Calculated properties

Formula, Space group, System, Method, Remark, Result, measured
HfPtSi, Pnma, +1.5% biaxial strain in the (001) plane, WC, -, calculated E_g 0.00 eV, -
Hf2TiN3, "C2/m, no. 12", -1% [001] uniaxial strain, DFT (PBEsol), -, maximum first-shell bond length around titanium 2.278 angstrom; average strain perpendicular to the loading direction 0.267 %, -
CaPdF6, "R-3, no. 148", "biaxial ε_∥ = -1%, (0001) plane", DFT (PBEsol), -, strain component in the direction normal to (0001) 0.743 %, -
MgGeO2, "Cmc21, no. 36", -, revPBE, doubtful: it includes the strain energy of another functional's geometry, formation energy -1.55 eV per atom, -
MnFePd2, "P4/mmm, no. 123", fixed MnFeNi2 cell, DFT (PBE), doubtful, DOS within ~0.2 eV of E_F 1.042 states/eV per atom; average band velocity magnitude at E_F 3.215 10⁵ m/s, -
Ga4TeSe2S, R3m, -, DFT-LDA, -, average electron effective mass 0.09 m_e, -
SnSi4C5, R3m, -1.5% biaxial strain in the (0001) plane, LAK, -, direction-averaged hole mass m_h (harmonic mean) 0.626 m_e; energy relative to the unstrained structure 8.871 meV atom⁻¹; half-trace of the in-plane stress tensor (compression negative) -8.180 GPa, -
CdGa2S4, "Fd-3m, no. 227", -, PET-OMat-S (machine-learned potential), -, G_Hill 25.57 GPa; VRH Young's modulus 68.39 GPa; c11 81.72 GPa; c12 64.40 GPa; c44 50.73 GPa; Poisson's ratio (Hill) 0.338, -
GaP, "R-3m, no. 166", under an applied pressure of 12 GPa, DFT (PBEsol), -, atomic volume 18.4 Å³ per atom, GaP (F-43m) at ambient pressure: volume = 20.24 Å³/atom (diffraction)
BaSnO2, P4mm, on the lattice of PbSnO2, HSE06@PBE, -, calculated E_g 1.88 eV, -
IrCo2, "C2/m, no. 12", -, DFT-LDA, doubtful: it includes the strain energy of another functional's geometry, formation energy 0.10 eV per atom, -
V2WMoTe8, "P3m1, no. 156", "biaxial ε_∥ = -1%, (0001) plane", rev-vdW-DF2, -, net spin moment 0.14 μB per atom, -
Pb2SnTiO6, R3m, -, DFT (PBEsol), without LO-TO splitting, highest Γ-point phonon frequency 774 1/cm, -
ScInAlN3, "Imm2, no. 44", -, r2SCAN meta-GGA, -, average electron effective mass 0.56 m_e, -
GaSb4As5, Cm, -, DFT (PBEsol), doubtful: the gap is so narrow that the bands may be crossed or inverted, calculated E_g 0.03 eV, -
BaBrI, "F-43m, no. 216", -, MACE-MPA-0+D3(BJ) (machine-learned potential), -, minimum optical phonon frequency ω_min at the Γ point (imaginary modes negative) 82.80 1/cm, -
ordered GaP0.5As0.5, "P3m1, no. 156", -, PBE0@PBE, -, calculated E_g 2.30 eV, "GaP0.5As0.5 (alloy, F-43m): band gap = 2.05 eV"
WO3, "P-421m, no. 113", "biaxially strained by +2% in the (001) plane, cell otherwise fixed", DFT (PBE), -, calculated E_g 1.56 eV, unstrained WO3 (P21/c): band gap = 2.7 eV (indirect)
ordered InP0.5As0.5, "P3m1, no. 156", -, PET-OMat-S (machine-learned potential), -, G_Hill 28.53 GPa; VRH Young's modulus 72.47 GPa; c11 96.00 GPa; c12 33.17 GPa; c13 27.53 GPa; c33 104.1 GPa, -
TeF4, "P212121, no. 19", strained +3% in shear between [001] and [010], PBE+D3(BJ), -, calculated minimum direct band gap 3.910 eV, -
Sr4In2PN, Amm2, -1% uniaxial strain along [100], DFT (PBE), -, atomic volume 30.4 Å³ per atom, -
Ga2AlAs2Sb, "P3m1, no. 156", +1.5% [11-20] uniaxial strain, r2SCAN meta-GGA, -, cell parameter a 4.124 angstrom; cell parameter along the c axis 10.09 angstrom; mass per unit volume 4.848 g/cm3; mean distance to the closest neighbouring atom 2.486 angstrom; shortest Ga nearest-neighbour distance 2.449 angstrom; maximum first-shell bond length around gallium 2.588 angstrom, -
MoWTe3S, -, two-dimensional (2D) nanosheet, HSE06 hybrid DFT, -, valence band maximum below the vacuum level 5.21 eV, -
Cd2BeSSe2, "I-4m2, no. 119", -, r2SCAN meta-GGA, -, bulk modulus K 62 GPa, -